RuReTa₂ (space group Fm-3m); r2SCAN meta-GGA; magnetization M: 0.0 μB/atom
Cs₂Co₂O₅ (space group P2₁/c); r²SCAN+U; magnetization M: 0.0 μB/atom
Rh₆MgP₄ (space group P-6m2); DFT (PBE); magnetization M: 0.0 μB/atom
Li2Se (space group P4/nmm); HSEsol; magnetization M: 0.0 μB/atom
Zn₄TiZr (space group F-43m); r2SCAN meta-GGA; magnetization M: 0.4 μB/atom
CaIr2O4 (space group P2/m); r²SCAN+rVV10; magnetization M: 0.0 μB/atom
KLiMg2H6 (space group P312); HSE06 hybrid DFT; magnetization M: 0.0 μB/atom
PbHgSr₂ (space group Fm-3m); r²SCAN+rVV10; magnetization M: 0.0 μB/atom
InZr₆Sc (space group Pmmn); r2SCAN meta-GGA; magnetization M: 0.0 μB/atom
V₂KSiO₆ (space group Cc); r²SCAN+U; magnetization M: 0.3 μB/atom
PbFCl-type SrClF; r2SCAN meta-GGA; magnetization M: 0.0 μB/atom
VSiO₄ (space group I4₁/amd); r2SCAN meta-GGA; magnetization M: 0.0 μB/atom
TcOF2 (space group Cc); r²SCAN+rVV10; magnetization M: 0.0 μB/atom
Cr₂RbHTe₂ (space group P4/mmm); r²SCAN+rVV10; magnetization M: 0.0 μB/atom
Ni₆MoW (space group P4/mmm); r2SCAN meta-GGA; magnetization M: 0.0 μB/atom
IrCaO₃ (space group Cmcm); r²SCAN+rVV10 (remark: the magnetic order is undecided); magnetization M: 0.0 μB/atom; vs measured: saturation moment per atom 0.008 μB (polycrystal, 5 K, SQUID magnetometry)
FeCu₃Cl₆ (space group R-3); r²SCAN+rVV10; magnetization M: 0.0 μB/atom
Cs4Li2RuP4 (space group P-42m); r2SCAN meta-GGA; magnetization M: 0.0 μB/atom
Ir₂SiB (space group Pnma); r2SCAN meta-GGA; magnetization M: 0.0 μB/atom
LiNaRb₂O₂ (space group P4/nmm); r2SCAN meta-GGA; magnetization M: 0.0 μB/atom
CsTlSe (space group Pnma); DFT (PBE); magnetization M: 0.0 μB/atom
AgCs₂PS₄ (space group I-4); r²SCAN+rVV10; magnetization M: 0.0 μB/atom
W2Fe5Al3 (space group I4/m); r2SCAN meta-GGA; magnetization M: 0.0 μB/atom
K2Si5S11 (space group P1); r2SCAN meta-GGA; magnetization M: 0.0 μB/atom
PCl₄Br (space group P1); HSE06+D3; magnetization M: 0.0 μB/atom
LiH₂PO₄·H₂O (space group P1); r²SCAN+D4; magnetization M: 0.0 μB/atom
In₂CdMg (space group C2/m); r2SCAN meta-GGA; magnetization M: 0.0 μB/atom
CrAgRb₂Cl₆ (space group P-3m1); r²SCAN+U; magnetization M: 0.0 μB/atom
CuTe₂I (space group P2₁/c); r²SCAN+D3; magnetization M: 0.0 μB/atom
MnSeO₄ (space group Cmcm); r²SCAN+U+rVV10; magnetization M: 0.0 μB/atom
AgBaAs (space group P6₃/mmc); r²SCAN+rVV10; magnetization M: 0.0 μB/atom
Li₃P (space group R-3m); LAK; magnetization M: 0.0 μB/atom